DFT results

crystal & symmetry & case & theory & remark & result & measured \\
\hline
ordered Sc3Ga0.25Al0.75 & P4/mmm & - & LDA & - & density of states N(E) averaged over approximately EF ± 0.4 eV 1.321 states/eV per atom & - \\
Nb3S4 & P63/m & La_Nb defect, x_La = 16.7% & TM & - & density of states N(E) averaged over approximately EF ± 0.4 eV 0.434 states/eV per atom & - \\
HfWSi2C4 & P3m1 & - & optB88-vdW & - & density of states N(E) averaged over approximately EF ± 0.4 eV 0.353 states/eV per atom & - \\
Cd2Zn2TeS3 & Cm & - & PET-MAD-S 1.6+D3(BJ) (machine-learned potential) & - & volume 24.1 Å³/atom & - \\
NbPt3 & P21/m & - & PBEsol & - & length of lattice vector a 4.871 Å; unit-cell edge length b 5.539 Å; c-axis length 9.283 Å & b = 5.537 Å (on the paper's own axes) \\
ordered PtS0.2SeTe0.8 & P3m1 & - & LDA & - & density of states N(E) averaged over approximately EF ± 0.4 eV 0.343 states/eV per atom & - \\
NiSb2 & Pa-3 & (0 0 1) surface plane, 12.4 Å thick film & BEEF-vdW & doubtful: it includes the strain energy of another functional's geometry & surface formation energy 0.63 J/m^2 & - \\
ordered Cd0.2Hg0.4Zn0.4Se & Imm2 & - & r2SCAN & - & volume 26.5 Å³/atom & - \\
Cu2CrGaO4 & C2/m & Cd_Cu defect, substituted fraction x = 1/8 & SOGGA & doubtful: the moment doesn't fit the electron count, so bands are partly filled on this k-mesh & total spin moment per cell 0.866 Bohr magnetons; maximum local spin moment 2.756 Bohr magnetons & - \\
WAl5 & P6322 & - & HISS & - & density of states N(E) averaged over approximately EF ± 0.4 eV 0.151 states/eV per atom & - \\
CdZn7S8 & Pm & Hg substituting for Zn (site 4 of 7), 1 in 14 & r²SCAN+SOC & doubtful: it includes the strain energy of another functional's geometry & ΔE_sub 1.62 eV & - \\
Sr4Au2N & I4/mmm & - & r2SCAN & - & E_f -0.69 eV/atom & - \\
ordered CuInTe0.5S1.5 & C2 & - & r2SCAN & - & volume 23.2 Å³/atom & - \\
RhPt4 & R-3m & - & PET-OMAD-S (machine-learned potential) & - & C44 54.39 GPa; Poisson's ratio from the Hill-averaged bulk and shear moduli 0.380; longitudinal sound velocity vl (polycrystalline) 4.260 km s⁻¹; transverse sound velocity vt of the polycrystalline aggregate 1.875 km s⁻¹; elastic Debye temperature θD 257.2 K & - \\
Ag2CdSiS3Se & Cm & - & HSE06 & - & E_f -0.54 eV/atom & - \\
CuNiO2 & C2/m & (100) surface, 4.8 Å film & r²SCAN+rVV10 & doubtful & surface formation energy 0.98 J/m^2 & - \\